La2Ni2In (P4/mbm): calculated and measured properties

Lattice constant a
- calculated, DFT (PBEsol): 7.508 Å
- calculated, DFT (r2SCAN): 7.627 Å
- calculated, DFT (PBE): 7.669 Å
- expt.: 7.645 Å (tetragonal Mo2FeB2 type, single crystal, powder XRD)

Debye temperature
- calculated, DFT (r2SCAN): 224 K
- expt.: 226 K (tetragonal Mo2FeB2 type, single crystal, calorimetric, specific heat)

Lattice constant c
- calculated, DFT (r2SCAN): 3.868 Å
- calculated, DFT (PBE): 3.882 Å
- calculated, DFT (PBEsol): 3.824 Å
- expt.: 3.891 Å (tetragonal Mo2FeB2 type, single crystal, powder XRD)